Computed values

ScTiPt2 (Amm2) by AM05 => density of states within about 0.2 eV of the Fermi level 0.777 states/eV per atom, mean Fermi velocity 3.186 10⁵ m/s
cubic HfZr<sub>3</sub>N<sub>4</sub> (Pm-3m, no. 221) by GGA-PBEsol => bulk modulus 274 GPa
tetragonal Mn<sub>6</sub>PtNi (P4/mmm, no. 123) by GGA-PBEsol => lattice constant a 3.532 Å, lattice constant c 7.037 Å, density 11.04 g/cm³, mean distance to the nearest neighbour 2.448 Å
TaW3Mo2 (Cm), -1% uniaxial strain along [010] by r²SCAN => density of states within about 0.2 eV of the Fermi level 0.378 states/eV per atom, energy relative to the unstrained cell 1.849 meV/atom, uniaxial stress, positive in tension -3.533 GPa
cubic Sc<sub>3</sub>TiN<sub>4</sub> (Pm-3m, no. 221) by LDA => lowest optical phonon at the zone centre (negative if imaginary) 247.3 cm⁻¹
Sn4Si4C5Ge3 (P3m1), at 3 GPa by rev-vdW-DF2 => lattice constant a 3.410 Å, lattice constant c 26.56 Å, density 5.372 g/cm³, mean distance to the nearest neighbour 2.088 Å, shortest distance from Ge to its first shell of neighbours 2.267 Å, longest distance from Ge to its first shell of neighbours 2.712 Å
monoclinic Ga<sub>6</sub>AlP<sub>2</sub>As<sub>5</sub> (Cm, no. 8), ε_[100] = +1%, uniaxial by GGA-PBEsol => energy relative to the unstrained cell 0.589 meV/atom, uniaxial stress, positive in tension 0.863 GPa
cubic SbTe (Fm-3m, no. 225) by SevenNet-l3i5 (machine-learned potential) => volume 31.8 Å³ per atom
MgCdSn2O6 (R3), -0.75% biaxial strain in the (11-20) plane by SevenNet-l3i5+D3(BJ) (machine-learned potential) => volume 12.2 Å³ per atom
rhombohedral GeSb<sub>2</sub>Te<sub>4</sub> (GST124) (R3m, no. 160) by rVV10 (remark: without LO-TO splitting) => highest zone-center phonon frequency 167 cm⁻¹ [lab value: GeSb2Te4 (alloy, R-3m): highest zone-centre phonon 172.5 cm⁻¹ (film, Raman scattering at 633 nm)]
rhombohedral ScGa<sub>2</sub>AlSe<sub>6</sub> (R3, no. 146) by LDA => calculated smallest direct gap 0.844 eV
SiGe (P2/c) by optB88-vdW => density of states within about 0.2 eV of the Fermi level 0.394 states/eV per atom
rhombohedral Hf<sub>2</sub>NP (R-3m, no. 166) by PET-OMat-S (machine-learned potential) => volume 14.7 Å³ per atom
tetragonal Mg<sub>3</sub>ZnO<sub>4</sub> (I4/mmm, no. 139) by PBE+D3(BJ) => formation energy -1.98 eV per atom
hexagonal AlBN<sub>2</sub> (P-6m2, no. 187) by HSE06@PBE => calculated band gap 4.44 eV
tetragonal Co<sub>2</sub>NiSi<sub>6</sub> (I4/mmm, no. 139), under biaxial strain of +1% in the (100) plane by GGA-PBE => lattice constant c 16.29 Å, density 4.867 g/cm³, mean distance to the nearest neighbour 2.318 Å, shortest distance from Ni to its first shell of neighbours 2.350 Å, longest distance from Ni to its first shell of neighbours 2.362 Å, strain normal to the (100) plane -0.786 %
TiNbCN (R3m) by RPBE => density of states within about 0.2 eV of the Fermi level 0.356 states/eV per atom
Pb2SnTiO6 (Pmm2) by r²SCAN => volume 13.2 Å³ per atom
Al<sub>4</sub>Se<sub>3</sub>S, two-dimensional (2D) nanosheet by GGA-PBE => ionization potential 5.85 eV
PbAlAsSe (P4/mmm) by GGA-PBEsol => formation energy -0.19 eV per atom
Ta2NbN3 (Imm2) by GGA-PBEsol => volume 10.7 Å³ per atom
Ta3Mo3C4 (P3m1), +1.6% biaxial strain in the (0001) plane, other dimensions held by GGA-PBE => mean distance to the nearest neighbour 2.180 Å, shortest distance from C to its first shell of neighbours 2.079 Å, longest distance from C to its first shell of neighbours 2.276 Å
InGa3Te4 (P3m1) by LDA => formation energy -0.28 eV per atom
tetragonal Ba<sub>3</sub>ZrTi<sub>2</sub>O<sub>9</sub> (P4/mmm, no. 123) by rigid-ion Morse (force field) => volume 13.5 Å³ per atom
orthorhombic InGaAsSb (Pmm2, no. 25), under biaxial strain of -1.2% in the (100) plane by PET-MAD-S 1.6 (machine-learned potential) => volume 28.2 Å³ per atom
rhombohedral LiBiHf<sub>2</sub>O<sub>6</sub> (R3, no. 146) by GGA-PBEsol => lattice constant a 5.578 Å, lattice constant c 14.21 Å, density 8.706 g/cm³, mean distance to the nearest neighbour 2.078 Å
monoclinic Ga<sub>5</sub>AlN<sub>6</sub> (Cm, no. 8) by vdW-DF-C09 => formation energy -0.97 eV per atom
hexagonal sodium bismuthide (P6<sub>3</sub>/mmc, no. 194) by LDA (remark: without LO-TO splitting) => highest zone-center phonon frequency 196 cm⁻¹
Ni (Fm-3m) by WC => density of states within about 0.2 eV of the Fermi level 1.601 states/eV per atom, mean Fermi velocity 2.928 10⁵ m/s, spin polarisation near the Fermi level -78.43 %, largest spin moment on one atom 0.672 μB [lab value: ordered moment 0.62 μB (for Ni, neutron scattering)]
CrCl3, sheet by LDA => net magnetic moment 0.00 μB per atom
CuAl2-type chromium diantimonide, ferromagnetic (110) planes stacked antiferromagnetically by LDA => net magnetic moment 0.00 μB per atom [lab value: CrSb2 (I4/mcm): saturation moment per atom 0.4 μB (saturation moment)]
monoclinic GeSiO<sub>4</sub> (C2/c, no. 15) by rigid-ion Morse (force field) => volume 15.4 Å³ per atom